Calculated properties

We ran GGA-PBEsol on GeNbSi₃W₃ (space group Pmm2, no. 25) and found that its V/N is 15.0 Å^3/atom.
When In2PAs (space group Cm) is calculated with GFN1-xTB (tight binding), the V/N is 27.2 Å^3/atom.
We ran PET-OMAD-S (machine-learned potential) on B2 HfRu and found that its V/N is 16.5 Å^3/atom. In experiments on HfRu (Pm-3m), the volume is 16.77 Å³/atom (diffraction).
We ran MACE-MPA-0 (machine-learned potential) on AlCdIn$_{2}$Ni$_{4}$Zr$_{2}$ (space group Amm2, orthorhombic) and found that its V/N is 16.9 Å^3/atom.
We ran optB88-vdW on CaCu$_{2}$O$_{3}$ (calcium copper oxide) (space group Pmmn, orthorhombic) and found that its V/N is 12.3 Å^3/atom.
When Ni3In (space group Pm-3m) is calculated with PET-OMat-S (machine-learned potential), the V/N is 13.0 Å^3/atom.
When YNi$_{2}$Si$_{2}$ (yttrium nickel silicide) (space group I4/mmm, tetragonal) is calculated with SevenNet-0 (machine-learned potential), the V/N is 15.0 Å^3/atom. Experimentally, it has a volume of 14.97 Å³/atom (diffraction).
We ran Stillinger-Weber (force field) on CdHgZnTe3 (space group P3m1) and found that its V/N is 31.9 Å^3/atom.